Calculated properties

| Formula | Symmetry | Case | Functional | Result | experiment |
|---|---|---|---|---|---|
| InTe-II | - | (001) facet, film thickness 9.4 Å | rVV10 | surface energy γ 0.37 J m⁻² | - |
| SiS$_2$ | P2$_1$/c, monoclinic | atomically thin sheet, N = 3 layers | LDA | theoretical band gap 2.91 eV | - |
| skippenite (Bi$_2$Se$_2$Te) | - | - | PBE+D3(BJ) | mean atomic volume 29.9 Å^3/atom | volume 29.43 Å³/atom (diffraction) |
| Ba$_8$Bi$_2$AsP | Amm2, orthorhombic | - | PBE | average nearest-neighbor distance around P (CN = 9) 3.613 Å | - |